DFT results

With r2SCAN+rVV10, we obtain for K₄GeSe₄ [P2₁] a formation energy of -1.15 eV per atom.
Calculations on PdZn₃ [I4/mmm] with r2SCAN yield a formation energy of -0.38 eV per atom.
Calculations on Ni3Ti-type HfPd₃ with r2SCAN yield a formation energy of -0.88 eV per atom. When it is measured, the formation enthalpy is -354 kJ/mol (powder, direct synthesis calorimetry).
Calculations on Li₂CdGeS₄ [Pmn2₁] with r2SCAN+rVV10 yield a formation energy of -1.00 eV per atom.
With HSE06+D3, we obtain for ordered Ga₀.₅Al₀.₅Sb₀.₅As₀.₅ [R3m] a formation energy of -0.27 eV per atom.
With r2SCAN, we obtain for ZrFe₁₀Si₂ [Immm] a formation energy of -0.21 eV per atom.
Calculations on ScInTe₃ [Cmc2₁] with rev-vdW-DF2 yield a formation energy of -0.70 eV per atom.
Calculations on Ta₂NbS₆ [P3̄1m] with r2SCAN+D4 yield a formation energy of -1.20 eV per atom.
With r2SCAN+U, we obtain for SrZnCo(PO₄)₂ [P1̄] a formation energy of -2.51 eV per atom.
With r2SCAN, we obtain for hcp iron [P6₃/mmc] (without spin polarization) a formation energy of 0.66 eV per atom.
With r2SCAN, we obtain for ScNbB₃ [Cmcm] a formation energy of -0.87 eV per atom.
Calculations on FeCo₄Ga₅ [R3̄m] with r2SCAN yield a formation energy of -0.13 eV per atom.
With r2SCAN, we obtain for CaCu₉Sn₄ [I4/mcm] a formation energy of -0.12 eV per atom.
Calculations on Zr₂TaC₂ [C2/m] with r2SCAN yield a formation energy of -0.77 eV per atom.
With r2SCAN+rVV10, we obtain for ordered GeSe₀.₂S₀.₈ [C2/m] a formation energy of -0.17 eV per atom.
Calculations on Cs3Cu4Mn(SO4)8 [P1] with r2SCAN+U yield a formation energy of -1.48 eV per atom.
Calculations on Zr₅Ga₂C₃ [R3̄m] with PBEsol yield a formation energy of -0.84 eV per atom.
With r2SCAN+rVV10, we obtain for BiSc₃S₆ [C2/c] a formation energy of -1.74 eV per atom.
With HSE06, we obtain for Sr₃Ga₈Sn(SeO₃)₁₆ [P1] a formation energy of -1.31 eV per atom.
With r2SCAN+rVV10, we obtain for rock-salt yttrium monotelluride a formation energy of -1.53 eV per atom.
With r2SCAN, we obtain for PrRhAl [Pnma] a formation energy of -0.84 eV per atom.
Calculations on Ni₅Pt₂ [Cmmm] with r2SCAN yield a formation energy of -0.09 eV per atom.
With r2SCAN, we obtain for Y₈Rh₅C₁₂ [C2/m] a formation energy of -0.51 eV per atom.
With r2SCAN, we obtain for YCu₃S₃ [R3̄] a formation energy of -1.01 eV per atom.
Calculations on ThSnSe [P4/nmm] with r2SCAN+rVV10 yield a formation energy of -1.43 eV per atom.
With r2SCAN, we obtain for Ho₃Rh₉Sn₃Si₂ [P6̄2m] a formation energy of -0.95 eV per atom.
With r2SCAN+rVV10, we obtain for HgInPSe [R3m] a formation energy of -0.31 eV per atom.
Calculations on Mg₈Cd₇SnO₁₆ [P1̄] with r2SCANh yield a formation energy of -2.00 eV per atom.
With r2SCAN+rVV10, we obtain for NaBi₅Ta₄O₁₈ [Cm] a formation energy of -2.37 eV per atom.
Calculations on Sb₂AsSe₂ [R3̄m] with r2SCAN+D4 yield a formation energy of -0.07 eV per atom.
With r2SCAN, we obtain for NiRhAl₂ [P4/mmm] a formation energy of -0.90 eV per atom.
Calculations on stannous sulfate [Pnma] with r2SCAN+rVV10 yield a formation energy of -1.52 eV per atom. When it is measured, the formation enthalpy is -887 kJ/mol (298.15 K).